SiO2 (space group C2) / PBEsol / a-axis lattice constant: 7.631 Å / lattice constant b: 12.01 Å / c lattice constant: 4.938 Å / β (conventional cell): 113.8 deg
alpha-Cs3Sb2Cl9 (space group P321, no. 150), As substitutional on Sb, site fraction 1/4 / PBEsol / a-axis lattice constant: 7.473 Å / c lattice constant: 9.136 Å / average of the 6 shortest interatomic distances from the doping site: 2.505 Å / relative variation of the volume per atom: -2.280 %
ZnGeN2 (space group P3m1, no. 156), Fe substitutional on Ge, site fraction 1/9 / r2SCAN / a-axis lattice constant: 3.168 Å / c lattice constant: 5.289 Å / average of the 4 shortest interatomic distances from the doping site: 1.992 Å / relative variation of the volume per atom: -0.335 %
La2Pd2Cd (space group P4/mbm, no. 127) / PBEsol / a-axis lattice constant: 7.749 Å / c lattice constant: 3.952 Å
InTe (space group R3m) / PBE+D3(BJ) / a-axis lattice constant: 4.326 Å / c lattice constant: 26.04 Å / crystal density: 5.721 g cm⁻³ / mean NN distance: 2.825 Å / mean spacing of neighbouring layers: 8.681 Å; vs experiment: InTe (tetragonal, I4/mcm): density 6.29 g/cm³
LiZrNbCu (space group Pmm2, no. 25) / PBE / a-axis lattice constant: 2.731 Å / lattice constant b: 4.323 Å / c lattice constant: 11.26 Å / crystal density: 6.363 g cm⁻³ / mean NN distance: 2.639 Å / shortest interatomic distance: 2.542 Å
MgCdSSe (space group P3m1, no. 156), Al substitutional on Mg, site fraction 1/9 / PBEsol / a-axis lattice constant: 4.178 Å / c lattice constant: 6.758 Å / average of the 4 shortest interatomic distances from the doping site: 2.393 Å / relative variation of the volume per atom: 0.450 %
Ta2O2F3 (space group C2/c, no. 15) / PBE / a-axis lattice constant: 13.11 Å / lattice constant b: 5.244 Å / c lattice constant: 5.757 Å
GaB2As3 (space group P3m1), Zn substituting for B (site 1 of 4), 1 in 16 / r2SCAN / a-axis lattice constant: 3.599 Å / c lattice constant: 18.01 Å / average of the 4 shortest interatomic distances from the doping site: 2.325 Å / relative variation of the volume per atom: 1.689 %
tetragonal perovskite SrHfO3, F substitutional on O (6-fold site), site fraction 1/18 / PBEsol / a-axis lattice constant: 5.717 Å / c lattice constant: 8.293 Å / average of the 2 shortest interatomic distances from the doping site: 2.200 Å / relative variation of the volume per atom: 0.843 %
WMoSi4 (space group Cmmm, no. 65) / PBE / a-axis lattice constant: 4.558 Å / lattice constant b: 7.871 Å / c lattice constant: 4.560 Å / crystal density: 7.960 g cm⁻³ / mean NN distance: 2.608 Å / shortest interatomic distance: 2.598 Å
HfZr2Ti2N5 (space group Cm, no. 8) / r2SCAN / a-axis lattice constant: 10.45 Å / lattice constant b: 3.154 Å / c lattice constant: 7.719 Å
InGaP2 (space group P3m1) / PBE / a-axis lattice constant: 4.041 Å / c lattice constant: 6.675 Å / crystal density: 4.337 g cm⁻³ / mean NN distance: 2.437 Å / shortest interatomic distance: 2.387 Å
cattierite (CoS2), Se substitutional on S, 6.25% Se substitution / PBEsol / a-axis lattice constant: 5.415 Å / average of the 4 shortest interatomic distances from the doping site: 2.319 Å / relative variation of the volume per atom: 1.195 %
Cu2NiSnSe4 (space group I-4), Bi substituting for Sn, 1 in 4 / PBEsol / a-axis lattice constant: 5.569 Å / c lattice constant: 11.17 Å / average of the 4 shortest interatomic distances from the doping site: 2.746 Å / relative variation of the volume per atom: 0.912 %
Ba3TaTi2O9 (space group P-3m1, no. 164), F substitutional on O (next to 2 Ti), site fraction 1/18 / PBE / a-axis lattice constant: 5.753 Å / c lattice constant: 7.055 Å / average of the 2 shortest interatomic distances from the doping site: 2.219 Å / relative variation of the volume per atom: 0.965 %
Ga2AlAs3 (space group P21) / r2SCAN / a-axis lattice constant: 4.001 Å / lattice constant b: 6.588 Å / c lattice constant: 10.57 Å
Hf2ZrTiO8 (space group P-42m) / PBEsol / a-axis lattice constant: 5.037 Å / c lattice constant: 5.043 Å
W4SeTe7 (space group P3m1, no. 156), Sb substitutional on W (site 2 of 4), site fraction 1/12 / rev-vdW-DF2 / a-axis lattice constant: 3.572 Å / c lattice constant: 27.71 Å / average of the 6 shortest interatomic distances from the doping site: 2.889 Å / relative variation of the volume per atom: 2.802 %
TaNbP2 (space group Imm2, no. 44), Ge substitutional on P (next to 4 Nb and 2 Ta), in-plane biaxial strain of +0.5%, (010)-oriented ({100} in the tetragonal setting), 1 of 18 sites doped / LDA / a-axis lattice constant: 3.299 Å / lattice constant b: 3.311 Å / c lattice constant: 11.30 Å / average of the 6 shortest interatomic distances from the doping site: 2.561 Å / relative variation of the volume per atom: 0.480 %
rock-salt LiCl (space group Fm-3m, no. 225), Mg substitutional on Li, site fraction 1/27 / r2SCAN / a-axis lattice constant: 5.156 Å / average of the 6 shortest interatomic distances from the doping site: 2.743 Å / relative variation of the volume per atom: 2.584 %
PdSeS (space group P21/c) / PBEsol / a-axis lattice constant: 7.336 Å / lattice constant b: 5.609 Å / c lattice constant: 5.723 Å / crystal density: 6.136 g cm⁻³ / mean NN distance: 2.286 Å / β (conventional cell): 91.53 deg
WMoS3Te (space group P3m1, no. 156) / PBE+D3(BJ) / a-axis lattice constant: 3.234 Å / c lattice constant: 24.93 Å
LaIrSi3 (space group I4mm) / r2SCAN / a-axis lattice constant: 4.288 Å / c lattice constant: 9.869 Å; vs experiment: a = 4.278, c = 9.831 Å (BaNiSn3-type tetragonal, 300 K, powder neutron diffraction)